First-principles data

According to r²SCAN, Au4Cd (R-3m) (remark: doubtful: it includes the strain energy of another functional's geometry) has an enthalpy of formation of -0.03 eV/atom. According to HSE03, hafnium(IV) chloride (P2/c) has a computed energy gap of 4.96 eV. At the PBEsol level, a sheet of BiSbS3 (+1.5% uniaxial strain in its plane, at right angles to a shortest lattice vector) (remark: doubtful) shows an electron affinity of 5.36 eV. At the CHGNet 0.3.0 (machine-learned potential) level, fluorite-type lutetium dihydride (remark: without LO-TO splitting) shows a highest optical phonon frequency at Γ of 789 cm^-1. In the lab, it shows a highest zone-centre phonon of 1200 cm⁻¹ (powder, Raman spectroscopy). At the r²SCAN level, chromic oxide (R-3c) shows a CBM effective mass of 2.70 m₀. At the PBE0@PBE level, Sn4AsF4Cl (Cm) shows a computed energy gap of 1.62 eV. According to PBE+D3(BJ), zinc gallium sulfide (R-3m) has a V/N of 20.1 Å3/atom. At the r²SCAN level, TlBiSe2 (R-3m) (at 1.5 GPa) shows a relative volume variation of -3.409 %.